Crystal & Space group & Case & Functional & Remark & Result & lab value \\
\hline
alpha-V$_{2}$O$_{5}$(010) slab & - & 17.3 Å slab & DFT-HSE06 & - & computed band gap 2.40 eV & bulk V2O5 (Pmmn): band gap 2.06 eV (powder, diffuse reflectance) \\
Si$_{3}$GeO$_{8}$ & #12 & - & DFT (LDA) & - & formation energy from the elements -2.84 eV atom⁻¹ & - \\
indium aluminum phosphide InAl$_{2}$P$_{3}$ & #156 & neutral native In interstitial, 24-atom host supercell & DFT-PBEsol & - & computed highest occupied to lowest unoccupied eigenvalue gap 0.000 eV & - \\
sodium lanthanum telluride NaLaTe$_{2}$ & #166 & (10-10) slab, 6.6 Å slab & vdW-DF-C09 & doubtful: it includes the strain energy of another functional's geometry & surface energy per unit area 0.73 J m⁻² & - \\
Hf$_{2}$GeSi$_{3}$N$_{8}$ & #6 & - & PET-OMAD-S (machine-learned potential) & - & formation energy from the elements -1.11 eV atom⁻¹ & - \\
scandium thallium sulfide ScTlS$_{2}$ & #194 & As substituting for S, 1 out of 16 & vdW-DF-C09 & - & computed max. energy gap near E$_{F}$ 0.808 eV; computed highest occupied to lowest unoccupied eigenvalue gap 0.000 eV & undoped ScTlS2 (P63/mmc): band gap 1.51 eV (optical) \\
BiSbTe3 & - & sheet & DFT (LDA) & - & cell length a 4.260 Å; b-axis lattice constant 7.400 Å; geometric thickness (center to center of the outermost atoms) 7.436 Å & - \\
sodium antimonide NaSb & #14 & - & HSE06@PBE & - & computed band gap 0.79 eV & band gap 0.8 eV (monoclinic, approximate) \\
barium zirconium titanium oxide Ba$_{2}$ZrTiO$_{6}$ & #8 & neutral O monovacancy (next to 1 Ti), 30-atom host supercell & DFT-PBEsol & doubtful: the moment doesn't fit the electron count, so bands are partly filled on this k-mesh & net spin magnetic moment per cell 1.667 μ_B; highest spin magnetic moment among all atomic sites 0.209 μ_B & - \\
WMo$_{3}$STe$_{7}$ & #156 & neutral Mo monovacancy (site 3 of 3), relative to the pure elements, supercell of 36 atoms & rev-vdW-DF2 & - & E$_{form}$ 3.30 eV & - \\
TiSn$_{3}$S$_{4}$Te$_{2}$Se$_{2}$ & #12 & - & DFT-r2SCAN & - & Te–neighbour distance averaged over the 4 closest atoms 3.047 Å; Se–neighbour distance averaged over the 4 closest atoms 2.885 Å & - \\
iron arsenide Fe$_{2}$As & #129 & - & DFT (LDA) & - & total magnetic moment per atom 0.98 Bohr magnetons per atom & - \\